Calculations on C12H20CoN2O12 [C2/m] (at 1.5 GPa) with optB88-vdW yield a highest spin magnetic moment among all atomic sites of 2.652 Bohr magnetons.

With DFT (PBEsol), we obtain for Ca3NiTiO6 [No. 167] a highest spin magnetic moment among all atomic sites of 1.453 Bohr magnetons.

Calculations on MnTiF6 [No. 225] (under biaxial strain of -1.5% in the (111) plane, other dimensions fixed) with optB88-vdW yield a highest spin magnetic moment among all atomic sites of 4.499 Bohr magnetons.

Calculations on Cu2SnSiCl12 [P-1] with DFT (PBEsol) yield a highest spin magnetic moment among all atomic sites of 0.431 Bohr magnetons.

With DFT (PBEsol), we obtain for Cr2TiW2N5 [No. 156] (under biaxial strain of +2% in the (0001) plane, other dimensions fixed) (remark: doubtful) a highest spin magnetic moment among all atomic sites of 1.164 Bohr magnetons.

Calculations on SmAsO4 [I41/a] (+1.6% biaxial strain in the (001) plane, other dimensions held) with hybrid DFT (HSE06) yield a highest spin magnetic moment among all atomic sites of 4.886 Bohr magnetons.

With M05-2X, we obtain for RbCrVCl6 [P-31c] a highest spin magnetic moment among all atomic sites of 3.072 Bohr magnetons.

With hybrid DFT (HSE06), we obtain for double perovskite LiLa2RuO6 a highest spin magnetic moment among all atomic sites of 2.125 Bohr magnetons. Measurements on LiLa2RuO6 (P21/c) find an ordered moment of 2.2 μB (powder, for Ru, neutron diffraction).

Calculations on CsUZrTe5 [No. 51] (shear strain of +1.5% between the [001] and [010] directions) with HISS yield a highest spin magnetic moment among all atomic sites of 2.069 Bohr magnetons.

Calculations on VO2(R) (shear strain of +3.38% between the [110] and [001] directions) with HSE12s (remark: doubtful: the cells may be in different spin or electronic states, so their differences needn't come from the stated change) yield a highest spin magnetic moment among all atomic sites of 0.909 Bohr magnetons.

Calculations on CrVF6 [R-3] with hybrid DFT (HSE06) yield a highest spin magnetic moment among all atomic sites of 2.870 Bohr magnetons.

With AM05, we obtain for KLaRu2O6 [No. 123] (remark: doubtful) a highest spin magnetic moment among all atomic sites of 0.058 Bohr magnetons.

Calculations on Cd2FeHgTe4 [No. 25] with DFT (PBEsol) yield a highest spin magnetic moment among all atomic sites of 3.064 Bohr magnetons.

With r²SCAN+rVV10, we obtain for CsNiRhCl6 [No. 162] a highest spin magnetic moment among all atomic sites of 1.453 Bohr magnetons.

Calculations on NpO2F2 [No. 166] (+1% strain applied along the [11-20] axis) with rVV10 yield a highest spin magnetic moment among all atomic sites of 0.785 Bohr magnetons, a strain-induced change in total energy of 0.587 meV/atom and a longitudinal stress in uniaxial tension (+) or compression (−) of 1.218 GPa.

Calculations on CdNi2Br6 [No. 162] with DD-r²SCANH yield a highest spin magnetic moment among all atomic sites of 1.637 Bohr magnetons.

Calculations on CsKMnCl4Br2 [I-4m2] with PBEsol+U yield a highest spin magnetic moment among all atomic sites of 3.576 Bohr magnetons.

Calculations on C14H8Fe2N6O4S4 [No. 2] (pressure: 6 GPa) with DD-RSH-CAM yield a highest spin magnetic moment among all atomic sites of 3.674 Bohr magnetons.

Calculations on CrSeBr [No. 12] with TPSSh yield a highest spin magnetic moment among all atomic sites of 3.143 Bohr magnetons.

Calculations on BaCaMnO4 [I4mm] (+1.5% uniaxial strain along [001]) with DFT (PBEsol) yield a highest spin magnetic moment among all atomic sites of 2.359 Bohr magnetons, a strain-induced change in total energy of 0.822 meV/atom and a longitudinal stress in uniaxial tension (+) or compression (−) of 1.295 GPa.

With hybrid DFT (HSE06), we obtain for Na2UF6 [No. 150] a highest spin magnetic moment among all atomic sites of 1.687 Bohr magnetons.

With hybrid DFT (HSE06), we obtain for RbCrSe2 [No. 166] (↑↓↑↓ spin order) a highest spin magnetic moment among all atomic sites of 3.099 Bohr magnetons and a ΔE relative to the FM-initialised state of 64.10 meV per Cr atom.

With DFT (r2SCAN), we obtain for MnGeF4 [No. 15] a highest spin magnetic moment among all atomic sites of 4.600 Bohr magnetons.

With hybrid DFT (HSE06), we obtain for RbNaMnH6 [No. 216] (keeping the KNaMnH6 lattice) a highest spin magnetic moment among all atomic sites of 3.227 Bohr magnetons.

Calculations on BeMnO2 [No. 122] (keeping the BeCdO2 lattice) with RS-DDH yield a highest spin magnetic moment among all atomic sites of 4.546 Bohr magnetons.

With HSEsol, we obtain for Zr4FeN2 [No. 63] (ferromagnetic order) (remark: doubtful) a highest spin magnetic moment among all atomic sites of 2.196 Bohr magnetons.

Calculations on HgMnF6 [No. 12] with SCAN+rVV10 yield a highest spin magnetic moment among all atomic sites of 2.709 Bohr magnetons.

With DFT (r2SCAN), we obtain for Sr2HfVO6 [No. 2] a highest spin magnetic moment among all atomic sites of 0.950 Bohr magnetons.

With DFT (r2SCAN), we obtain for CoRu5Sn6 [C2/m] (+2.4% biaxial strain in the (001) plane) a highest spin magnetic moment among all atomic sites of 1.903 Bohr magnetons.

With PBEsol+SOC, we obtain for Sr3HfMn2O9 [P-3m1] a highest spin magnetic moment among all atomic sites of 2.554 Bohr magnetons and a maximum absolute local orbital moment of 0.025 Bohr magnetons.

With LDA+U, we obtain for CaCoS2O8 [No. 12] (120° magnetic spiral) a highest spin magnetic moment among all atomic sites of 2.527 Bohr magnetons and an E − E(parallel-spin start) of -3.439 meV per Co atom.

Calculations on RbCoGaF6 [No. 163] with hybrid DFT (HSE06) yield a highest spin magnetic moment among all atomic sites of 2.773 Bohr magnetons.